DFT results

orthorhombic NbThC2 (Pnma)
functional: DFT-PBEsol
shear modulus: 113 GPa
Young's modulus: 288 GPa

D022 Pt3V (I4/mmm)
functional: DFT (r2SCAN)
magnetic moment: 0.00 μB/atom
experiment: saturation moment per atom 0.025 μB (4.2 K, high-field magnetization to 150 kOe)

hexagonal Zr3O (P6322)
functional: DFT (r2SCAN)
bulk modulus: 141 GPa

Bi2In4S9 (P21/m)
functional: HSE06+D3
calculated least direct gap: 2.62 eV
density: 5.76 g/cm³
energy above competing phases: 0 meV/atom

Sr4Ca3Cd4Sb4Te5 (R-3m), (10-17) surface
functional: r²SCAN+rVV10
remark: perhaps lowered by a distortion
surface energy: 0.72 J/m2

tetragonal SnBa2O4 (P4/mmm)
functional: DFT (r2SCAN)
bulk modulus: 115 GPa

Co7RhAs16O48 (C2/m)
functional: r²SCAN+U
density: 5.74 g/cm³
energy above competing phases: 9 meV/atom

tetragonal MgCu2GeTe4 (I-42m)
functional: r²SCAN+rVV10
shear modulus: 21 GPa
Young's modulus: 56 GPa

YPd5Bi2 (I4/mmm), face: (0 0 1)
functional: DFT (r2SCAN)
share of the equilibrium shape on {001}: 78 %

ScIn3O6 (R3)
functional: DFT (r2SCAN)
bulk modulus: 180 GPa

orthorhombic HfSb2 (Cmcm)
functional: r²SCAN+rVV10
shear modulus: 34 GPa
Young's modulus: 87 GPa

rhombohedral Au2NiF12 (R-3)
functional: hybrid DFT (HSE06)
calculated least direct gap: 3.59 eV